LiBO2 in P21/c; PW91; hole conductivity effective mass (directional harmonic mean): 2.241 mₑ
ZrNbTi2Si4 in #25, at p = 5 GPa; r2SCAN; computed E_gap: 0.0 eV
CuAlTe2 (copper aluminum ditelluride) in #156, at p = 6 GPa; PBEsol; a-axis lattice constant: 4.105 Å; c-axis length: 6.786 Å; mass density: 5.798 g/cm^3; avg. NN distance rNN: 2.476 Å; minimum first-shell distance around Te: 2.445 Å; longest Te bond length in the first coordination shell: 2.644 Å; vs measured: CuAlTe2 (chalcopyrite, I-42d) at ambient pressure: density = 5.5 g/cm³
ordered W0.5Mo0.5O2 in #65, under uniaxial strain of +1.5% in the [010] direction; PBEsol; D(EF): 0.288 states/eV per atom
t-selenium, under uniaxial strain of +3% in the [11-20] direction; PBE+D3(BJ); a-axis lattice constant: 4.065 Å; c-axis length: 5.106 Å; mass density: 5.285 g/cm^3; avg. NN distance rNN: 2.437 Å; minimum first-shell distance around Se: 2.437 Å; longest Se bond length in the first coordination shell: 2.444 Å; vs measured: unstrained Se (hexagonal A8, P3121): a = 4.366, c = 4.954 Å; unstrained Se (metallic, P3121): density = 4.79 g/cm³ (298 K)
LaScBr4Cl2 in #6; PET-OMat-S+D3(BJ) (machine-learned potential); cell volume per atom: 29 Å^3/atom
zinc-blende copper(I) chloride in #216; GLLB-SC; computed E_gap: 2.6 eV; vs measured: band gap = 3.4 eV
MnCoPdNi in #25, +4.5% (001) biaxial strain; RPBE; magnetization M: 1.6 μB/atom
Hf2SSeTe2 in #156; LDA (remark: doubtful); density of electronic states g(E) within roughly 0.2 eV on either side of the Fermi level: 0.297 states/eV per atom
hexagonal close-packed yttrium; revPBE; density of electronic states g(E) within roughly 0.2 eV on either side of the Fermi level: 1.991 states/eV per atom; mean Fermi speed: 2.755 10⁵ m/s
K4ZnP2 in #166, +4.5% (0001) biaxial strain; PET-OMat-S (machine-learned potential); cell volume per atom: 38 Å^3/atom; vs measured: unstrained K4ZnP2 (R-3m): volume = 34.53 Å³/atom (diffraction)
MoC (molybdenum monocarbide) in #194; PBEsol; cell volume per atom: 10 Å^3/atom
LaScO3 (lanthanum scandate) in #156; PBEsol; cell volume per atom: 14 Å^3/atom; vs measured: LaScO3 (Pnma): volume = 13.31 Å³/atom (diffraction)
K2Ag2SeTe in #99, +1% (001) biaxial strain; PBEsol; a-axis lattice constant: 4.620 Å; c-axis length: 7.676 Å; mass density: 5.072 g/cm^3; avg. NN distance rNN: 3.004 Å; minimum first-shell distance around Se: 2.804 Å; longest Se bond length in the first coordination shell: 2.804 Å
BaCa2F6 in #164, P3m1 ordering, 17% unlike pairs; PBE (remark: doubtful: it includes the strain energy of another functional's geometry); total energy with respect to the P-3m1 configuration with 33% unlike-atom pairs: -4.047 meV atom⁻¹
ZrNb5CN5 in P3m1, at 8 GPa; PBE; computed E_gap: 0.0 eV